Computed values

| Compound | Space group | Case | experiment | Method | Remark | Result |
|---|---|---|---|---|---|---|
| Au5Rb | P6/mmm, No. 191 | - | volume 21.30 Å³/atom (diffraction) | DFT (PBEsol) | - | mean atomic volume 21.3 Å³/atom |
| AgAsAuCs4P | Cm, No. 8 | - | - | DFT (PBEsol) | - | harmonic mean of the directional hole effective masses 0.846 m0; shear modulus (VRH average) 6.98 GPa; Young's modulus (Voigt–Reuss–Hill average) 18.66 GPa; highest Γ-point phonon frequency of the simulation cell 293.1 cm^-1; mixing enthalpy with respect to Amm2 Cs4Ag2PAs and Amm2 Cs4Au2PAs -1.038 meV atom⁻¹; Poisson's ratio (Hill) 0.338 |
| ordered Ca4Sn0.5Ge0.5P | I4/mmm, No. 139 | - | - | hybrid DFT (HSE06) | - | v_L (polycrystal) 5.245 km s⁻¹; polycrystalline shear wave velocity 3.058 km s⁻¹; Debye temperature from elastic constants 325.3 K |
| Ag2HgSSe3Si | Cm, No. 8 | - | - | BEEF-vdW | - | electron band mass 0.13 m0 |
| BaGaPdZn2 | Imm2, No. 44 | at a pressure of 2 GPa | - | hybrid DFT (HSE06) | - | mean atomic volume 21.4 Å³/atom |
| AlAuMoTi | Pmmm, No. 47 | - | - | SevenNet-0 (machine-learned potential) | - | shear modulus (VRH average) 34.58 GPa; Young's modulus (Voigt–Reuss–Hill average) 96.48 GPa; Poisson's ratio (Hill) 0.395; v_L (polycrystal) 4.549 km s⁻¹; polycrystalline shear wave velocity 1.893 km s⁻¹; Debye temperature from elastic constants 254.0 K |
| ordered Mg0.5Hg0.5S | Pmn2_1, No. 31 | - | - | LDA+SOC | doubtful | harmonic mean of the directional hole effective masses 0.602 m0 |
| ordered Hf0.75Ti0.25NBr | Pm, No. 6 | - | - | MACE-MPA-0+D3(BJ) (machine-learned potential) | - | E_f -1.85 eV atom⁻¹ |
| LaNiSi | I4_1md, No. 109 | - | - | MS1 | - | mean atomic volume 20.2 Å³/atom |
| AuCa2CuO4 | P4/mmm, No. 123 | - | - | DFT (r2SCAN) | - | mean atomic volume 13.9 Å³/atom |
| Al2NP | P3m1, No. 156 | +1% biaxial strain in (0001), no Poisson relaxation | - | vdW-DF2 | - | calculated smallest direct gap 0.181 eV |
| Ba2Ge4Pt2SbSn | Amm2, No. 38 | - | - | LAK | doubtful: the average over energy may be far from the value at the Fermi level itself, and can even change the other way | D(E) averaged from about 0.4 eV below to about 0.4 eV above E_F 0.318 states/eV per atom |
| Ge3Si | R3m | -1% biaxial strain in the (0001) plane | - | DFT (LDA) | - | calculated smallest direct gap 0.466 eV |
| AlMoRh2 | P4/mmm, No. 123 | - | - | SCAN+rVV10 | - | D(E) averaged from about 0.2 eV below to about 0.2 eV above E_F 0.295 states/eV per atom; Fermi velocity averaged over the Fermi surface 6.401 10⁵ m/s |
| ordered GaP0.8Sb0.2 | Imm2, No. 44 | +0.5% equibiaxial strain in (100) | - | GLLB-SC | - | calculated smallest direct gap 1.121 eV |
| ordered Ge0.5SiSn0.5PbC2 | P1, No. 1 | uniaxially strained by +1% along [001], zero transverse strain | - | PET-MAD-S 1.6 (machine-learned potential) | without LO-TO splitting | highest phonon wavenumber at q = 0 (without LO–TO splitting) 720 cm^-1 |
| selenium monosulfide | P1, No. 1 | +1.5% equibiaxial strain in (010) | - | HSE06+D3 | without LO-TO splitting | highest phonon wavenumber at q = 0 (without LO–TO splitting) 469 cm^-1 |
| ordered Sc0.6Al0.4N | R-3m, No. 166 | +2% equibiaxial strain in (0001) | - | DFT (r2SCAN) | - | wavenumber of the lowest-lying optical phonon at the Brillouin zone centre (negative if imaginary) 119.0 cm^-1 |
| BiCu3Te4 | I4/mmm, No. 139 | - | - | hybrid DFT (HSE06) | without LO-TO splitting | highest phonon wavenumber at q = 0 (without LO–TO splitting) 165 cm^-1 |
| AuTi4Zn | P4/mmm, No. 123 | - | - | DFT (r2SCAN) | - | calculated density 7.611 g/cm^3; average distance from each atom to its closest neighbor 2.778 Å; lattice constant a 3.035 Å; lattice parameter c 10.75 Å; average nearest-neighbor distance at the 8-coordinate Au site 2.843 Å |
| PdNi2Ga | P4/mmm | - | - | TM | - | D(E) averaged from about 0.2 eV below to about 0.2 eV above E_F 0.709 states/eV per atom; Fermi velocity averaged over the Fermi surface 2.922 10⁵ m/s; near-E_F spin polarization -59.05 %; maximum local spin moment 0.404 μB |
| LiZrIrSi | F-43m | - | - | vdW-DF-cx | - | wavenumber of the lowest-lying optical phonon at the Brillouin zone centre (negative if imaginary) 193.5 cm^-1 |
| In3Sc2Se6Y | C2/m, No. 12 | - | - | SOGGA | - | E_f -1.17 eV atom⁻¹ |
| B2CuFe | Imm2, No. 44 | - | - | RPA@r²SCAN | doubtful: it includes the strain energy of another functional's geometry | E_f 0.31 eV atom⁻¹ |
| ordered Sn0.75Ge0.25S0.5Se1.5 | P3m1, No. 156 | -2.4% [1-100] uniaxial strain | - | HSE12 | - | calculated energy band gap 0.59 eV |
| Cl4MgNa2 | Cmmm, No. 65 | - | Cl4MgNa2 (Pbam): refractive index 1.579 (at 589 nm, least principal value) | r²SCAN+D3(BJ) | - | average high-frequency dielectric constant 2.428; long-wavelength refractive index n_∞ averaged over polarisation directions 1.558 |
| PbSi5Sn2 | Cm, No. 8 | - | - | DFT (r2SCAN) | - | mean atomic volume 25.7 Å³/atom |
| Ba2CaPbTe4 | P2/m, No. 10 | - | - | optPBE-vdW | - | E_f -1.47 eV atom⁻¹ |
| Ti4GaSn | P-6m2 | -4.5% biaxial strain in the (11-20) plane | - | HSE12s | - | mean atomic volume 15.9 Å³/atom |
| SnGe3S4 | Pm | +2.4% biaxial strain in the (001) plane | - | r²SCAN+rVV10 | - | strain energy 6.856 meV atom⁻¹; average in-plane normal stress (+ tensile, − compressive) 1.968 GPa |
| ordered PbSnS1.5Se0.5 | R-3m, No. 166 | - | - | PET-OMAD-S (machine-learned potential) | - | shear modulus (VRH average) 24.47 GPa; Young's modulus (Voigt–Reuss–Hill average) 63.57 GPa; C11 84.66 GPa; C12 28.27 GPa; C13 45.13 GPa; C33 68.31 GPa |
| Cu4HfTe4 | I-42m, No. 121 | - | - | B3PW91 | - | calculated energy band gap 2.61 eV |